DFT results

DFT (PBEsol) gives Li$_{5}$AgCu (space group #44) a density of states within about 0.2 eV of the Fermi energy of 0.355 states/eV per atom.

HSE06 hybrid DFT predicts that Ba2LaRuO6 (space group P-1) has a volume of 15.5 Å³ per atom. In experiments on it, the volume is 15.59 Å³/atom (diffraction).

SevenNet-l3i5 (machine-learned potential) gives SrCu$_{3}$O$_{4}$ (space group #223) (remark: without LO-TO splitting) a highest phonon wavenumber at q = 0 (without LO–TO splitting) of 522 cm^-1.

DFT (PBEsol) predicts that CaSbAsO6 (space group P312) has a volume of 12.5 Å³ per atom.